Simulation summary

In the lab, SnO2 (P42/mnm) shows a volume of 11.97 Å³/atom (diffraction). Within PBE+D3(BJ), SnO2 (I-42d) is found to have a cell volume per atom of 22 Å³/atom.

Measurements on InN (P63mc) find a volume of 15.39 Å³/atom (diffraction). Within MACE-MPA-0 (machine-learned potential), rocksalt InN (Fm-3m) is found to have a cell volume per atom of 13 Å³/atom.

Experimentally, unstrained SrTiO3 (Pm-3m) has a volume of 11.85 Å³/atom (diffraction). cubic SrTiO3 (Pm-3m) (-4.5% uniaxial strain along [111]) was studied in MACE-MPA-0 (machine-learned potential), where its cell volume per atom equals 12 Å³/atom.

Within MS2, GaBN2 (R3m) (under 20 GPa) is found to have a cell volume per atom of 8 Å³/atom.

Within PBEsol, Sn3Ge3N8 (P-6) ([1-100] axis strained uniaxially by -1%) is found to have a cell volume per atom of 14 Å³/atom.

As measured, CdSe (P63mc) has a volume of 28.05 Å³/atom (diffraction). Within optB86b-vdW, zinc-blende CdSe (F-43m) is found to have a cell volume per atom of 29 Å³/atom.

ZnHg4Se5 (R3m) ([0001] axis strained uniaxially by -2%) was studied in PBE, where its cell volume per atom equals 29 Å³/atom.

Experimentally, Ag3Sb (Pmm2) has a volume of 18.93 Å³/atom (diffraction). Ag3Sb (Pm-3m) was studied in PBEsol, where its cell volume per atom equals 19 Å³/atom.

VMnAsP (P3m1) (under 1.5 GPa) was studied in PBEsol, where its cell volume per atom equals 13 Å³/atom.

TiHfSi2 (P2_1/m) was studied in PBEsol, where its cell volume per atom equals 16 Å³/atom.

Within optB88-vdW, PbSiP2 (P3m1) is found to have a cell volume per atom of 27 Å³/atom.

Within PBEsol, CuCrHfSe4 (P2/m) (+2% uniaxial strain along [001]) is found to have a cell volume per atom of 20 Å³/atom.

PtCuAl3 (P3m1) (+2% biaxial strain in the (0001) plane) was studied in PET-OMAD-S (machine-learned potential), where its cell volume per atom equals 16 Å³/atom.

Within PBE, Al2YScO6 (R32) is found to have a cell volume per atom of 10 Å³/atom.

Within SevenNet-0 (machine-learned potential), Ag5Zn3 (Pm) is found to have a cell volume per atom of 17 Å³/atom.

SbF5 (P6_3/mmc) was studied in r²SCAN+D3(BJ) (remark: doubtful), where its cell volume per atom equals 16 Å³/atom.